r2SCAN run on Heusler LiPd2Ge finished: lattice constant a = 6.027 Å, density = 8.874 g/cm³, mean distance to the nearest neighbour = 2.610 Å; vs observed: a = 6.01 Å (Heusler (L2_1A type), X-ray diffraction)
PBEsol run on epsilon-FeSi [P213], at 8 GPa finished: lattice constant a = 4.361 Å, density = 6.722 g/cm³, mean distance to the nearest neighbour = 2.242 Å, shortest distance from Fe to its first shell of neighbours = 2.242 Å, longest distance from Fe to its first shell of neighbours = 2.676 Å, change in volume = -3.046 %; vs observed: FeSi (P213) at ambient pressure: density = 6.1 g/cm³; FeSi (fersilicite, P213) at ambient pressure: a = 4.48 Å
PBEsol run on K2Te [Fm-3m], at 1.5 GPa finished: lattice constant a = 7.851 Å, density = 2.824 g/cm³, mean distance to the nearest neighbour = 3.400 Å, shortest distance from Te to its first shell of neighbours = 3.400 Å, longest distance from Te to its first shell of neighbours = 3.400 Å, change in volume = -8.220 %; vs observed: K2Te (fluorite, Fm-3m) at ambient pressure: a = 8.15 Å (X-ray diffraction), density = 2.52 g/cm³ (pycnometric)
PBE+D3(BJ) run on brucite MgH2O2 [P-3m1, No. 164], biaxial ε∥ = +2%, (0001) plane finished: lattice constant a = 3.216 Å, lattice constant c = 4.551 Å, density = 2.376 g/cm³, mean distance to the nearest neighbour = 1.197 Å, shortest distance from H to its first shell of neighbours = 0.966 Å, longest distance from H to its first shell of neighbours = 0.966 Å; vs observed: unstrained MgH2O2 (P-3m1): density = 2.4 g/cm³ (293 K); unstrained MgH2O2 (brucite, P-3m1): a = 3.15, c = 4.77 Å
r2SCAN run on vacancy-ordered double perovskite cesium chloroplatinate [Fm-3m, No. 225] finished: lattice constant a = 10.31 Å, density = 4.077 g/cm³, mean distance to the nearest neighbour = 2.632 Å; vs observed: a = 10.19 Å (cubic, powder X-ray diffraction), density = 4.197 g/cm³
PBEsol run on γ-titanium aluminide finished: lattice constant a = 2.795 Å, lattice constant c = 4.038 Å, density = 3.941 g/cm³, mean distance to the nearest neighbour = 2.795 Å, shortest distance from Al to its first shell of neighbours = 2.795 Å, longest distance from Al to its first shell of neighbours = 2.825 Å; vs observed: TiAl (tetragonal P4/mmm): a = 2.826, c = 4.074 Å (phase in multiphase Dy-doped Ti-Al alloy, XRD Rietveld refinement); TiAl (γ, tetragonal, P4/mmm): density = 3.84 g/cm³
PBEsol run on rock salt titanium mononitride, 1.5 GPa finished: lattice constant a = 4.197 Å, density = 5.559 g/cm³, mean distance to the nearest neighbour = 2.099 Å, shortest distance from Ti to its first shell of neighbours = 2.099 Å, longest distance from Ti to its first shell of neighbours = 2.099 Å, change in volume = -0.488 %; vs observed: TiN (cubic, Fm-3m) at ambient pressure: density = 5.4 g/cm³ (293 K); TiN (fcc, Fm-3m) at ambient pressure: a = 4.24 Å (bulk)
PBEsol run on Ruddlesden-Popper strontium orthotitanate [I4/mmm, No. 139], 8 GPa finished: lattice constant a = 3.813 Å, lattice constant c = 12.31 Å, density = 5.327 g/cm³, mean distance to the nearest neighbour = 2.063 Å, shortest distance from O to its first shell of neighbours = 1.907 Å, longest distance from O to its first shell of neighbours = 1.972 Å; vs observed: Sr2TiO4 (I4/mmm) at ambient pressure: density = 4.7 g/cm³; Sr2TiO4 (K2NiF4 type, I4/mmm) at ambient pressure: a = 3.88, c = 12.6 Å (X-ray diffraction)
PBEsol run on Ga3NP2 [I-4m2, No. 119] finished: lattice constant a = 3.640 Å, lattice constant c = 15.21 Å, density = 4.699 g/cm³, mean distance to the nearest neighbour = 2.184 Å, shortest distance from N to its first shell of neighbours = 2.066 Å, longest distance from N to its first shell of neighbours = 2.066 Å
PBEsol run on Ti3MoAl2N2 [P3m1, No. 156] finished: lattice constant a = 2.967 Å, lattice constant c = 13.47 Å, density = 5.199 g/cm³, mean distance to the nearest neighbour = 2.243 Å
PBEsol run on cadmium metaarsenate (CdAs2O6) [P-31m, No. 162] finished: lattice constant a = 4.880 Å, lattice constant c = 4.889 Å, density = 5.900 g/cm³, mean distance to the nearest neighbour = 1.902 Å; vs observed: a = 4.827, c = 4.866 Å (293 K, diffraction)
PBEsol run on rutile rhodium dioxide finished: lattice constant a = 4.466 Å, lattice constant c = 3.079 Å, density = 7.295 g/cm³, mean distance to the nearest neighbour = 1.939 Å, shortest distance from Rh to its first shell of neighbours = 1.939 Å, longest distance from Rh to its first shell of neighbours = 1.963 Å; vs observed: a = 4.489, c = 3.09 Å (rutile), density = 7.2 g/cm³ (tetragonal, 298 K)